{"compound": "Ruddlesden–Popper Ca₃Mn₂O₇", "space_group": "Cmc2₁", "system": "-1.5% uniaxial strain parallel to [001]", "method": "DFT (r2SCAN)", "mean electron effective mass [electron masses]": 0.64}
{"compound": "YAlO₃", "space_group": "R32", "system": "-1% uniaxial strain parallel to [0001]", "method": "DFT-LDA", "theoretical smallest direct gap [eV]": 4.091}
{"compound": "HfZr₃O₈", "space_group": "P4̄m2", "system": "-2.4% uniaxial strain parallel to [001]", "method": "DFT (PBE)", "volume [Å³ per atom]": 11.2}
{"compound": "antifluorite Li2Te", "space_group": "Fm-3m", "method": "DFT (r2SCAN)", "lattice constant a [Å]": 6.500, "density [g/cm³]": 3.422, "mean distance to the nearest neighbour [Å]": 2.815, "experiment": "a = 6.517 Å (antifluorite), density = 3.39 g/cm³ (fluorite, X-ray)"}
{"compound": "Zr₅AlSiC₃", "space_group": "R3m", "method": "DFT (PBEsol)", "density of states within about 0.2 eV of the Fermi level [states/eV per atom]": 0.326}
{"compound": "Na₂WSe₄", "space_group": "Fd3̄m", "method": "HSE06@PBE", "theoretical smallest direct gap [eV]": 2.113}
{"compound": "GaS", "system": "2D sheet", "method": "DFT-LDA", "lowest optical phonon at the zone centre (negative if imaginary) [cm⁻¹]": 69.26}
{"compound": "AlN", "system": "2D sheet", "method": "DFT (PBEsol)", "theoretical smallest direct gap [eV]": 3.615}
{"compound": "Cd₄Mg₃ZnTe₈", "space_group": "I4̄m2", "system": "at 0.5 GPa", "method": "HSE06@PBE", "theoretical band gap [eV]": 2.07}
{"compound": "3C-SiC", "space_group": "F-43m", "system": "+0.5% biaxial strain in the (111) plane", "method": "PET-OMat-S (machine-learned potential)", "energy relative to the unstrained cell [meV/atom]": 0.916, "mean in-plane stress, positive in tension [GPa]": 2.766}
{"compound": "Sc₂TaVO₈", "space_group": "I4̄", "method": "DFT (r2SCAN)", "mean electron effective mass [electron masses]": 3.42}
{"compound": "TiMoPt₄", "space_group": "F4̄3m", "method": "DFT (PBEsol)", "volume [Å³ per atom]": 16.0}
{"compound": "Nd₂Ti₂O₅Se", "space_group": "P4/mmm", "method": "DFT (PBEsol)", "volume [Å³ per atom]": 13.8}
{"compound": "PtNiSi", "space_group": "F4̄3m", "method": "DFT (PBEsol)", "formation energy [eV per atom]": -0.62}
{"compound": "NaLaZr₂O₆", "space_group": "Amm2", "method": "revPBE", "hole mass (harmonic mean over directions) [m_e]": 1.518}
{"compound": "Si7C6Ge", "space_group": "R3m", "system": "at 2 GPa", "method": "rev-vdW-DF2", "volume [Å³ per atom]": 11.8}
{"compound": "ScGe₂SbTe₅", "space_group": "P3m1", "method": "DFT-LDA", "formation energy [eV per atom]": -0.41}
{"compound": "MnFe2Ni2", "space_group": "I4mm", "system": "+2% uniaxial strain along [001]", "method": "DFT (PBE)", "density of states within about 0.2 eV of the Fermi level [states/eV per atom]": 1.302, "spin polarisation near the Fermi level [%]": 3.61, "largest spin moment on one atom [μB]": 2.323, "energy relative to the unstrained cell [meV/atom]": 2.530, "uniaxial stress, positive in tension [GPa]": 4.018}
{"compound": "AgCuGa₂Se₄", "space_group": "I4̄", "system": "+1% equibiaxial strain in (001)", "method": "SevenNet-l3i5 (machine-learned potential)", "energy relative to the unstrained cell [meV/atom]": 0.809, "mean in-plane stress, positive in tension [GPa]": 0.534}
{"compound": "SiGe", "space_group": "Ama2", "system": "-1.6% uniaxial strain parallel to [100]", "method": "DFT-LDA", "remark": "without LO-TO splitting", "highest zone-center phonon frequency [cm⁻¹]": 490, "experiment": "Si0.5Ge0.5 (diamond-type random alloy, Fd-3m): highest zone-centre phonon = 490 cm⁻¹ (film, 300 K, Raman scattering)"}
{"compound": "MgCdF4", "space_group": "Cmmm", "system": "-1.5% biaxial strain in the (010) plane", "method": "PET-OMAD-S (machine-learned potential)", "volume [Å³ per atom]": 12.8}
{"compound": "Si", "space_group": "C2/m", "system": "-0.8% equibiaxial strain in (001)", "method": "DFT (r2SCAN)", "lowest optical phonon at the zone centre (negative if imaginary) [cm⁻¹]": 95.18}
{"compound": "LaScTa2O8", "space_group": "Cm", "system": "-0.75% biaxial strain in the (001) plane", "method": "DFT (PBEsol)", "lattice constant a [Å]": 14.84, "lattice constant b [Å]": 3.860, "lattice constant c [Å]": 5.520, "density [g/cm³]": 7.094, "mean distance to the nearest neighbour [Å]": 1.972, "shortest distance from Ta to its first shell of neighbours [Å]": 1.827}
{"compound": "TiBiRu2O6", "space_group": "R3", "method": "MACE-MPA-0 (machine-learned potential)", "elastic constant C44 [GPa]": 32.14, "Poisson's ratio (Hill average)": 0.443, "longitudinal speed of sound in a polycrystal [km/s]": 5.260, "transverse speed of sound in a polycrystal [km/s]": 1.688, "elastic Debye temperature [K]": 251.0}
{"compound": "sinoite (Si₂N₂O)", "system": "-2.4% uniaxial strain parallel to [100]", "method": "DFT-LDA", "remark": "doubtful", "hole mass (harmonic mean over directions) [m_e]": 3.140}
{"compound": "SnSi2O6", "space_group": "C2", "system": "at 9 GPa", "method": "DFT (PBEsol)", "theoretical smallest direct gap [eV]": 3.416}
{"compound": "MnFeGa₄O₈", "space_group": "F4̄3m", "method": "PET-OMat-S (machine-learned potential)", "remark": "not the ground state; without LO-TO splitting", "highest zone-center phonon frequency [cm⁻¹]": 664}
{"compound": "CsAu3S2", "space_group": "P-3m1", "method": "DFT (r2SCAN)", "theoretical smallest direct gap [eV]": 2.538}
{"compound": "half-Heusler LiZnN", "method": "DFT (PBEsol)", "remark": "without LO-TO splitting", "highest zone-center phonon frequency [cm⁻¹]": 483}
{"compound": "zinc-blende GaAs", "space_group": "F4̄3m", "method": "WC", "theoretical smallest direct gap [eV]": 0.363, "experiment": "band gap = 1.42 eV (298 K, direct)"}
{"compound": "GeSi₃O₈", "space_group": "C2/m", "system": "+2% equibiaxial strain in (010)", "method": "DFT (r2SCAN)", "longest distance from Ge to its first shell of neighbours [Å]": 1.941, "strain normal to the (010) plane [%]": -0.984}
{"compound": "Ir3ZnN", "space_group": "Pm-3m", "method": "DFT (PBE)", "formation energy [eV per atom]": 0.50}